DFT results

[PBE+U] orthorhombic thallium nickel aluminum fluoride Tl₂NiAlF₇ [Imma]: magnetic moment = 0.00 μB/atom
[HSE06@PBE] GaAl3N4 [Cm], -1% biaxial strain in the (001) plane: calculated band gap = 4.96 eV; vs measured: Al0.75Ga0.25N (alloy, wurtzite, P63mc): band gap = 5.25 eV (film, 300 K, deep-UV photoluminescence)
[PET-OMat-S (machine-learned potential)] orthorhombic Ba₂Fe₄P₃Br₃ [Amm2], uniaxially strained by -3% along [100]: E_strain = 4.244 meV/atom, uniaxial stress σ (positive in tension) = -2.034 GPa
[PBEsol] tetragonal calcium titanium oxide CaTiO₃ [I4/mcm], fixed SrTiO₃ cell: direction-averaged optical dielectric constant = 6.454, long-wavelength index of refraction (isotropic average) = 2.540, optical birefringence (extraordinary minus ordinary) = 0.033; vs measured: unstrained CaTiO3 (perovskite, Pnma): electronic permittivity = 6.3, size of the birefringence = 0.017 (at 589 nm); unstrained CaTiO3 (perovskite, optically isometric): refractive index = 2.38 (at 589 nm, stabilised by a few per cent calcium aluminate in solid solution)
[LDA] γ-In₂S₃ [P-3m1]: cell volume per atom = 21.7 Å^3/atom; vs measured: In2S3 (R-3c): volume = 21.83 Å³/atom (diffraction)
[r2SCAN] tetragonal Li₄SrTe₂Br₂ [P4/mmm]: calculated band gap = 2.84 eV
[PBE] stishovite (SiO2) [P42/mnm] (remark: doubtful: it includes the strain energy of another functional's geometry): ΔEf = -2.58 eV/atom; vs measured: formation enthalpy = -874.4 kJ/mol (stishovite, 298 K)
[MEAM (force field)] Cu: isotropic shear modulus μ (Hill approximation) = 51.51 GPa, Hill-averaged Young's modulus = 137.9 GPa, elastic constant C11 = 176.4 GPa, elastic constant C12 = 125.3 GPa, elastic constant C44 = 82.07 GPa; vs measured: shear modulus = 46 GPa (298 K, annealed), Young's modulus = 124 GPa (fcc), C11 = 176 GPa (single crystal, 0 K), C12 = 122.1 GPa (fcc), C44 = 75 GPa (from elastic measurements)